SnCSi10 (space group Pm) by MACE-MPA-0 (machine-learned potential) => volume 19.6 Å3/atom
SnSi2Ge3 (space group I-4m2) by GGA-PBEsol => volume 23.6 Å3/atom
c-Si by PET-MAD-S 1.6 (machine-learned potential) => volume 20.2 Å3/atom; vs measured: volume 20.02 Å³/atom (diffraction)
CrTiHfN3 (space group I4mm) by GGA-PBEsol => volume 9.9 Å3/atom